Task: estimate the hybrid DFT (HSE06) result for BiNdO4 (C2/c) (remark: 4f levels left out).
Answer: calculated lowest direct bandgap 2.38 eV

Task: estimate the hybrid DFT (HSE06) result for Be2MgSe3 (Cc).
Answer: calculated lowest direct bandgap 3.84 eV, calculated band gap including spin-orbit coupling 3.40 eV, crystallographic density Dx 3.90 g/cc and decomposition energy ΔEd (compound minus competing phases) 52 meV atom⁻¹

Q: What does hybrid DFT (HSE06) give for Zn3BeS4 (I-42m)?
A: The calculated lowest direct bandgap is 3.99 eV.

Q: What does hybrid DFT (HSE06) give for Sb2Se2S (R-3m)?
A: The calculated lowest direct bandgap is 0.31 eV.
As measured, Sb2Se2S (alloy, Pnma) has a band gap of 1.25 eV (nanostructure, optical absorption).

Q: What does hybrid DFT (HSE06) give for BiCuS2 (Pnma)?
A: The calculated lowest direct bandgap is 1.49 eV and the calculated band gap including spin-orbit coupling is 1.09 eV.
Measurements on BiCuS2 (Pnma) find a band gap of 1.65 eV and a band gap of 1.65 eV (approximate value).

Q: What does hybrid DFT (HSE06) give for Cr2SiO4 (Fddd)?
A: The calculated lowest direct bandgap is 3.98 eV, the crystallographic density Dx is 4.18 g/cc and the decomposition energy ΔEd (compound minus competing phases) is 49 meV atom⁻¹.

Q: What does hybrid DFT (HSE06) give for Cd2GeO4 (Pnma)?
A: The calculated lowest direct bandgap is 3.08 eV and the calculated band gap including spin-orbit coupling is 3.08 eV.
In experiments on it, the optical gap is 3.15 eV (taken as an indirect transition, at an unstated temperature, from photoelectrolysis spectra).

Task: estimate the hybrid DFT (HSE06) result for Hg2Ag2BaO4 (P4/nbm).
Answer: calculated lowest direct bandgap 2.46 eV

Q: What does hybrid DFT (HSE06) give for Ba3Zr2O7 (I4/mmm)?
A: The calculated lowest direct bandgap is 4.85 eV.

Q: What does HSE06+D3 give for BiGeTe3 (P-31m)?
A: The calculated lowest direct bandgap is 0.43 eV, the calculated band gap including spin-orbit coupling is 0.24 eV, the crystallographic density Dx is 7.04 g/cc and the decomposition energy ΔEd (compound minus competing phases) is -5 meV atom⁻¹.

Q: What does hybrid DFT (HSE06) give for Na3InO3 (P-1)?
A: The calculated lowest direct bandgap is 3.05 eV and the calculated band gap including spin-orbit coupling is 3.05 eV.

Task: estimate the hybrid DFT (HSE06) result for Nb2Ba2O7 (C2/m).
Answer: calculated lowest direct bandgap 5.83 eV

Q: What does hybrid DFT (HSE06) give for ZnCa4O5 (I4)?
A: The calculated lowest direct bandgap is 5.00 eV.

Q: What does hybrid DFT (HSE06) give for AgCd2GaSe4 (I-42m)?
A: The calculated lowest direct bandgap is 1.44 eV.
As measured, AgCd2GaSe4 (Pmn21) has a band gap of 1.7 eV (293 K, optical absorption edge).

Q: What does hybrid DFT (HSE06) give for CuYBaTe3 (Cmcm)?
A: The calculated lowest direct bandgap is 1.53 eV, the calculated band gap including spin-orbit coupling is 0.97 eV, the crystallographic density Dx is 5.91 g/cc and the decomposition energy ΔEd (compound minus competing phases) is -38 meV atom⁻¹.

Q: What does hybrid DFT (HSE06) give for monoclinic LaBO3?
A: The calculated lowest direct bandgap is 6.56 eV, the calculated band gap including spin-orbit coupling is 6.23 eV, the crystallographic density Dx is 5.11 g/cc and the decomposition energy ΔEd (compound minus competing phases) is 10 meV atom⁻¹.
As measured, LaBO3 (P21/m) has a density of 5.06 g/cm³ (high-temperature monoclinic, directly measured density).

Q: What does hybrid DFT (HSE06) give for Rb2CaP2O6 (R-3m)?
A: The calculated lowest direct bandgap is 7.15 eV, the calculated band gap including spin-orbit coupling is 6.35 eV, the crystallographic density Dx is 3.54 g/cc and the decomposition energy ΔEd (compound minus competing phases) is -3 meV atom⁻¹.

Q: What does hybrid DFT (HSE06) give for InSbSe (Pm)?
A: The calculated lowest direct bandgap is 1.69 eV and the calculated band gap including spin-orbit coupling is 1.31 eV.

Q: What does hybrid DFT (HSE06) give for WGd6O12 (R-3)?
A: The calculated lowest direct bandgap is 4.42 eV and the calculated band gap including spin-orbit coupling is 4.23 eV.

Q: What does r2SCANh give for bixbyite In2O3?
A: The calculated lowest direct bandgap is 2.49 eV, the crystallographic density Dx is 7.11 g/cc and the decomposition energy ΔEd (compound minus competing phases) is -537 meV atom⁻¹.
Measurements on it find an optical gap of 3.75 eV (direct, undoped) and a density of 7.1 g/cm³ (cubic bixbyite).

Task: estimate the hybrid DFT (HSE06) result for CdCu2GeSeS3 (Cm).
Answer: calculated lowest direct bandgap 1.41 eV and calculated band gap including spin-orbit coupling 1.38 eV

Q: What does hybrid DFT (HSE06) give for olivine-type ErNaGeO4 (remark: 4f levels left out)?
A: The calculated lowest direct bandgap is 5.66 eV.

Q: What does hybrid DFT (HSE06) give for Bi4Au3Tm3 (I-43d) (remark: 4f levels left out)?
A: The calculated lowest direct bandgap is 0.86 eV.

Q: What does r2SCAN+U+rVV10 give for NiRb2O2 (I4/mmm)?
A: The calculated lowest direct bandgap is 2.73 eV and the calculated band gap including spin-orbit coupling is 2.60 eV.